DFT results

FeSiAs (space group F$\bar{4}$3m) by DFT-PBEsol => unit-cell parameter a 5.507 Å
AlGa$_{2}$N$_{2}$P (space group I$\bar{4}$m2) by DFT-PBE => unit-cell parameter a 3.440 Å, cell parameter along the c axis 14.10 Å, density ρ 4.486 g/cc, avg. NN distance r$_{NN}$ 2.037 Å, average distance d$_{avg}$ from N to the 4 nearest atoms 1.996 Å
Cs2SnF6 (space group P-3m1) by DFT-PBEsol => unit-cell parameter a 6.282 Å, cell parameter along the c axis 5.006 Å, density ρ 4.838 g/cc, avg. NN distance r$_{NN}$ 2.235 Å, minimum interatomic distance 1.985 Å
W2MoS5Se (space group Cm) by PBE+D3(BJ) => unit-cell parameter a 12.30 Å, cell parameter along the b axis 3.175 Å, cell parameter along the c axis 9.540 Å, density ρ 7.327 g/cc, avg. NN distance r$_{NN}$ 2.416 Å, angle β between the conventional lattice vectors a and c 121.2 degrees
Al$_{3}$Ga$_{3}$N$_{5}$P (space group P3m1), Ge$_{Ga}$ (site 2 of 3), 1 in every 9 substituted by DFT-PBE => unit-cell parameter a 3.274 Å, cell parameter along the c axis 16.26 Å, average bond length at the dopant site (4 nearest neighbors) 1.941 Å, relative variation of the volume per atom 0.898 %
GaAl$_{3}$As$_{3}$Bi (space group R3m), Sn$_{Ga}$, 1 in every 4 substituted by DFT-r2SCAN => unit-cell parameter a 4.168 Å, cell parameter along the c axis 40.64 Å, average bond length at the dopant site (4 nearest neighbors) 2.671 Å, relative variation of the volume per atom 2.043 %
rhombohedral NaAsF$_{6}$ (space group R$\bar{3}$), Mo$_{As}$, 1 in every 4 substituted by DFT-PBEsol => unit-cell parameter a 5.446 Å, cell parameter along the c axis 14.30 Å, average bond length at the dopant site (6 nearest neighbors) 1.881 Å, relative variation of the volume per atom 6.317 %
InGa3As4 (space group R3m) by DFT-PBE => unit-cell parameter a 4.145 Å, cell parameter along the c axis 40.69 Å
TiN (space group I4/mmm), Sn$_{Ti}$, biaxial ε$_{∥}$ = +2.25% on (001), doping level 1/16 by DFT-PBE => unit-cell parameter a 3.071 Å, cell parameter along the c axis 4.255 Å, average bond length at the dopant site (6 nearest neighbors) 2.182 Å, relative variation of the volume per atom 1.030 %
Sc$_{4}$Y$_{3}$N$_{7}$ (space group R3m), Al$_{Sc}$ (site 2 of 4), 1 in every 12 substituted by DFT-r2SCAN => unit-cell parameter a 3.295 Å, cell parameter along the c axis 56.43 Å, average bond length at the dopant site (6 nearest neighbors) 2.226 Å, relative variation of the volume per atom -1.046 %
ordered Hf$_{0.75}$Ti$_{0.25}$N (space group I4/mmm), C$_{N}$ (next to 4 Hf and 2 Ti), 1 in every 16 substituted by DFT-PBE => unit-cell parameter a 4.491 Å, cell parameter along the c axis 8.992 Å, average bond length at the dopant site (6 nearest neighbors) 2.212 Å, relative variation of the volume per atom 0.458 %
TiSi (space group Cmmm), with +0.8% equibiaxial strain applied parallel to (010) by DFT-PBEsol => unit-cell parameter a 3.660 Å, cell parameter along the b axis 4.073 Å, cell parameter along the c axis 3.816 Å
Al6Sb5As (space group Pm), Ge substituting for Sb (site 2 of 5), 1 in 10 by DFT-PBEsol => unit-cell parameter a 7.388 Å, cell parameter along the b axis 4.269 Å, cell parameter along the c axis 10.53 Å, average bond length at the dopant site (4 nearest neighbors) 2.469 Å, relative variation of the volume per atom -1.871 %
InScY$_{2}$N$_{4}$ (space group P2/m) by DFT-PBEsol => unit-cell parameter a 5.743 Å, cell parameter along the b axis 3.346 Å, cell parameter along the c axis 5.817 Å
InGaS2 (space group R3m) by PBE+D3(BJ) => unit-cell parameter a 3.730 Å, cell parameter along the c axis 23.73 Å, density ρ 4.333 g/cc, avg. NN distance r$_{NN}$ 2.444 Å, mean interlayer spacing ⟨d⟩ 7.909 Å
NbTiO$_{4}$ (space group Imm2) by DFT-r2SCAN => unit-cell parameter a 3.913 Å, cell parameter along the b axis 6.115 Å, cell parameter along the c axis 9.103 Å
HfTiSbP (space group P63mc), Cl substituting for P, 1 in 8 by DFT-PBE => unit-cell parameter a 3.743 Å, cell parameter along the c axis 12.86 Å, average bond length at the dopant site (6 nearest neighbors) 2.622 Å, relative variation of the volume per atom 0.330 %
orthorhombic GeS (space group Pnma) by rev-vdW-DF2 => unit-cell parameter a 10.55 Å, cell parameter along the b axis 3.669 Å, cell parameter along the c axis 4.304 Å, density ρ 4.175 g/cc, avg. NN distance r$_{NN}$ 2.455 Å, mean interlayer spacing ⟨d⟩ 5.274 Å; vs observed: a = 10.47, b = 3.64, c = 4.3 Å (295 K, on the paper's own axes), density 4.24 g/cm³ (orthorhombic)
TiSn2S5Se (space group P3m1), Cl substituting for S (site 2 of 5), 1 in 20 by PBE+D3(BJ) => unit-cell parameter a 3.610 Å, cell parameter along the c axis 17.40 Å, average bond length at the dopant site (3 nearest neighbors) 2.730 Å, relative variation of the volume per atom 0.622 %
TiLaSi$_{2}$ (space group Pmn2$_{1}$) by DFT-PBEsol => unit-cell parameter a 3.725 Å, cell parameter along the b axis 7.710 Å, cell parameter along the c axis 5.343 Å, density ρ 5.258 g/cc, avg. NN distance r$_{NN}$ 2.612 Å, minimum interatomic distance 2.448 Å
ordered In$_{0.5}$Al$_{0.5}$N (space group Cm), O$_{N}$ (next to 3 Al and 1 In), +1% biaxial strain in the (10$\bar{1}$0) plane (indexed on the ordered cell), 1 in 16 by DFT-PBEsol => unit-cell parameter a 5.703 Å, cell parameter along the b axis 3.340 Å, cell parameter along the c axis 5.503 Å, average bond length at the dopant site (4 nearest neighbors) 2.121 Å, relative variation of the volume per atom 0.342 %
ε-FeSi (space group P213), Mn substituting for Fe, 25% Mn by DFT-r2SCAN (remark: doubtful: the cells may be in different spin or electronic states, so their differences needn't come from the stated change) => unit-cell parameter a 4.466 Å, average bond length at the dopant site (13 nearest neighbors) 2.558 Å, relative variation of the volume per atom 4.213 %
TiWO$_{4}$ (space group I$\bar{4}$m2) by DFT-PBE => unit-cell parameter a 3.932 Å, cell parameter along the c axis 8.708 Å, density ρ 7.294 g/cc, avg. NN distance r$_{NN}$ 1.968 Å, minimum interatomic distance 1.967 Å
TiHg$_{4}$GeSe$_{8}$ (space group C2) by DFT-r2SCAN => unit-cell parameter a 8.186 Å, cell parameter along the b axis 11.54 Å, cell parameter along the c axis 8.197 Å
Co$_{2}$GeS$_{2}$Se (space group P2$_{1}$) by DFT-PBEsol => unit-cell parameter a 5.514 Å, cell parameter along the b axis 5.511 Å, cell parameter along the c axis 5.524 Å, density ρ 6.603 g/cc, avg. NN distance r$_{NN}$ 2.239 Å, angle β between the conventional lattice vectors a and c 91.52 degrees
MgCdZn2O4 (space group P3m1), Cu substituting for Zn (site 1 of 2), 1 in 8 by DFT-PBEsol => unit-cell parameter a 3.320 Å, cell parameter along the c axis 10.77 Å, average bond length at the dopant site (4 nearest neighbors) 1.992 Å, relative variation of the volume per atom -0.217 %
Hf$_{8}$N$_{5}$ (space group P$\bar{4}$m2) by DFT-r2SCAN => unit-cell parameter a 4.485 Å, cell parameter along the c axis 9.138 Å
MoTaSe$_{3}$Te (space group P3m1) by rev-vdW-DF2 => unit-cell parameter a 3.433 Å, cell parameter along the c axis 13.27 Å
Mo$_{4}$Ti$_{4}$C$_{5}$ (space group Cm) by DFT-PBE => unit-cell parameter a 10.41 Å, cell parameter along the b axis 6.093 Å, cell parameter along the c axis 6.049 Å
ordered GaAs$_{0.8}$Sb$_{0.2}$ (space group Cm), Ge$_{As}$ (site 2 of 4), 1 in every 12 substituted by DFT (LDA) => unit-cell parameter a 6.995 Å, cell parameter along the b axis 4.042 Å, cell parameter along the c axis 16.66 Å, average bond length at the dopant site (4 nearest neighbors) 2.409 Å, relative variation of the volume per atom -0.536 %
PtSnS$_{3}$Se (space group Pm), vanadium replacing Sn, 1 in every 4 substituted by PBE+D3(BJ) => unit-cell parameter a 5.219 Å, cell parameter along the b axis 3.662 Å, cell parameter along the c axis 6.282 Å, average bond length at the dopant site (6 nearest neighbors) 2.433 Å, relative variation of the volume per atom -3.845 %
Mg$_{6}$O$_{5}$S (space group P2/m) by DFT-PBEsol => unit-cell parameter a 5.425 Å, cell parameter along the b axis 3.108 Å, cell parameter along the c axis 7.626 Å